{"formula": "Pb1 S2 Ta1", "sg": "P63/mmc", "xc": "LDA", "C44 [GPa]": 7.31, "νH": 0.344}
{"formula": "LiGeSi", "sg": "R3m", "xc": "PET-OMAD-S (machine-learned potential)", "volume per atom [Å³/atom]": 18.4}
{"formula": "Hg2 S1 Se1", "sg": "P4/mmm", "xc": "SevenNet-0 (machine-learned potential)", "ΔHf [eV/atom]": 0.00}
{"formula": "La1 Pd2", "sg": "P6/mmm", "case": "(0001)-plane biaxial strain: +2%", "xc": "PBEsol", "volume per atom [Å³/atom]": 22.0}
{"formula": "Al1 Ga1 In1 Sb3", "sg": "Cm", "xc": "SevenNet-0 (machine-learned potential)", "remark": "without LO-TO splitting", "highest optical phonon frequency at Γ [cm^-1]": 282}
{"formula": "SnZnO2", "sg": "P4mm", "xc": "optB86b-vdW+U", "volume per atom [Å³/atom]": 16.9}
{"formula": "antifluorite K2Te", "case": "P = 1 GPa", "xc": "HSE06", "computed minimum direct band gap [eV]": 3.045}
{"formula": "Ba1 Hf2 O6 Sr1", "sg": "P4/mmm", "case": "[110]–[001] shear strain: +2.4%", "xc": "r²SCAN", "remark": "doubtful", "hole conductivity effective mass (directional harmonic mean) [m0]": 1.258}
{"formula": "Hf2S3O", "sg": "P21", "case": "-2.4% biaxial strain in the (001) plane", "xc": "PBE", "computed minimum direct band gap [eV]": 1.597}
{"formula": "η2-AlCu", "case": "(100)-plane biaxial strain: -2.4%", "xc": "PET-MAD-S 1.6 (machine-learned potential)", "volume per atom [Å³/atom]": 13.3, "observed": "unstrained AlCu (C2/m): volume 14.03 Å³/atom (diffraction)"}
{"formula": "Ge4SeTe3", "sg": "P4/mmm", "xc": "r²SCAN", "a-axis length [Å]": 4.169, "lattice parameter c [Å]": 11.76, "mass density [g/cc]": 6.115, "average nearest-neighbor distance ⟨dNN⟩ [Å]": 2.898}
{"formula": "wurtzite BP", "sg": "P63mc", "xc": "PBEsol", "volume per atom [Å³/atom]": 11.6, "observed": "BP (F-43m): volume 11.77 Å³/atom (diffraction)"}
{"formula": "O4 Ti1 W1", "sg": "I-4m2", "case": "(001)-plane biaxial strain: +1.5%", "xc": "PBE", "DOS within ~0.2 eV of EF [states/eV per atom]": 0.398, "E_strained − E_unstrained [meV atom⁻¹]": 9.715, "average in-plane stress (tensile positive) [GPa]": 8.861}
{"formula": "Ag1 Li1 Nb1 Zr1", "sg": "Pmm2", "xc": "LDA", "DOS within ~0.2 eV of EF [states/eV per atom]": 0.874}
{"formula": "Ga1 N6 Sc5", "sg": "C2/m", "case": "[001]–[010] shear strain: +3%", "xc": "SevenNet-0 (machine-learned potential)", "E_strained − E_unstrained [meV atom⁻¹]": 3.212, "shear stress [GPa]": 3.057}
{"formula": "Ag1 Na7 O4", "sg": "R-3m", "xc": "MACE-MPA-0 (machine-learned potential)", "remark": "without LO-TO splitting", "highest optical phonon frequency at Γ [cm^-1]": 479}
{"formula": "GePN3", "sg": "Amm2", "xc": "LDA", "min. optical phonon freq. at Γ (imag. as negative) [cm^-1]": -108.7}
{"formula": "TiMoCN", "sg": "R3m", "xc": "PBE", "DOS within ~0.2 eV of EF [states/eV per atom]": 0.399, "Fermi velocity averaged over the Fermi surface [10⁵ m/s]": 5.133}
{"formula": "NiSi", "sg": "Pmmn", "case": "-2.4% uniaxial strain along [010]", "xc": "MACE-MPA-0 (machine-learned potential)", "remark": "doubtful: it relaxed to a cell whose proportions differ from the given one's by over 8%", "min. optical phonon freq. at Γ (imag. as negative) [cm^-1]": 153.9}
{"formula": "GaNbO4", "sg": "P21/c", "xc": "PBE", "remark": "doubtful: it includes the strain energy of another functional's geometry", "ΔHf [eV/atom]": -2.07}
{"formula": "alpha-NiS", "sg": "P63/mmc", "case": "+2.4% biaxial strain in the (0001) plane", "xc": "PBEsol", "a-axis length [Å]": 3.487, "lattice parameter c [Å]": 4.971, "mass density [g/cc]": 5.757, "average nearest-neighbor distance ⟨dNN⟩ [Å]": 2.366, "shortest center-to-vertex distance in the Ni coordination polyhedron [Å]": 2.366, "longest Ni–X distance (X = first-shell neighbor) [Å]": 2.485, "observed": "unstrained NiS (NiAs type, P63/mmc): a = 3.43, c = 5.34 Å (high-temperature form), density 5.5 g/cm³"}
{"formula": "Al4 S2 Se1 Te1", "sg": "P3m1", "xc": "MACE-MPA-0+D3(BJ) (machine-learned potential)", "min. optical phonon freq. at Γ (imag. as negative) [cm^-1]": 26.34}
{"formula": "Ge1 N8 Si5", "sg": "R-3m", "xc": "PBEsol", "volume per atom [Å³/atom]": 8.6}
{"formula": "Ge3N2", "sg": "R3m", "xc": "PBE", "volume per atom [Å³/atom]": 14.1}